First-principles data

Ni3Sn in Fm-3m, at 16 GPa
functional: r²SCAN
volume: 11.7 Å³/atom
experiment: Ni3Sn (Fm-3m) at ambient pressure: volume 13.37 Å³/atom (diffraction)

ordered LiIn0.5Al0.5Se0.75S1.25 in P1, (100) biaxial strain, ε = +0.5%
functional: PET-OMAD-S (machine-learned potential)
volume: 22.3 Å³/atom

ordered SnWS1.5Se2.5 in P3m1
functional: r2SCAN+rVV10
volume: 22.4 Å³/atom

Ge4IrNi7 in P-3m1
functional: PBEsol
volume: 11.7 Å³/atom

Br2Cl4Ti3 in P3m1
functional: BEEF-vdW
volume: 22.2 Å³/atom

ordered Ga0.375Al0.625As in Cm, uniaxial strain ∥ [001]: +1.5%
functional: PET-MAD-S 1.6+D3(BJ) (machine-learned potential)
volume: 22.7 Å³/atom

Co4IrRhSi2 in P-4m2
functional: r²SCAN
remark: doubtful: it relaxed to a cell whose proportions differ from the given one's by over 8%
volume: 11.8 Å³/atom

AgCuPS4 in I-4, (001) biaxial strain, ε = +0.75%
functional: r²SCAN
volume: 21.6 Å³/atom

ZnPo in P63mc, +2% biaxial strain in the (0001) plane
functional: r2SCAN0
volume: 32.2 Å³/atom
experiment: unstrained ZnPo (F-43m): volume 31.39 Å³/atom (diffraction)

NiAs-type BaO, (11-20) biaxial strain, ε = -0.8%
functional: PBEsol
volume: 19.7 Å³/atom

Co4IrNi3 in P3m1
functional: PET-OMat-S (machine-learned potential)
volume: 11.5 Å³/atom

MgCd2Hg2Se5 in R3m
functional: r²SCAN
volume: 28.7 Å³/atom

CuIn2LiS2Se2 in C2
functional: r²SCAN
volume: 23.6 Å³/atom

BCu2InSe4 in Fmm2
functional: PET-OMat-S (machine-learned potential)
volume: 20.9 Å³/atom

Mo2O8Zr in C2/m
functional: PET-MAD-S 1.6+D3(BJ) (machine-learned potential)
volume: 14.6 Å³/atom
experiment: Mo2O8Zr (C2/c): volume 13.00 Å³/atom (diffraction)

FHg in I4/mmm, P = 0.5 GPa
functional: PET-OMat-S+D3(BJ) (machine-learned potential)
volume: 18.8 Å³/atom
experiment: FHg (I4/mmm) at ambient pressure: volume 18.25 Å³/atom (diffraction)

GeNi2 in P-62m
functional: PBEsol
volume: 11.6 Å³/atom

AlIn3ScTe6Y in C2, C2 ordered phase, 47% dissimilar pairs
functional: PBEsol
volume: 30.1 Å³/atom

ilmenite NiO3Ti in R-3, R-3 ordered phase, 25% dissimilar pairs
functional: r²SCAN
volume: 10.0 Å³/atom
experiment: NiO3Ti (R-3): volume 10.08 Å³/atom (diffraction)

AlCu5Mn in P4/mmm
functional: PBEsol
remark: not the ground state
volume: 13.2 Å³/atom

ordered Sn0.5Ge0.5Se in R-3m
functional: r²SCAN
volume: 24.6 Å³/atom

Xe in Im-3m, P = 4.5 GPa
functional: rVV10
volume: 41.0 Å³/atom

Cs2SiZn in Cmcm
functional: PBEsol
volume: 36.0 Å³/atom

cubic perovskite TlNiF3 in Pm-3m
functional: r2SCAN+rVV10
remark: not the ground state
volume: 13.4 Å³/atom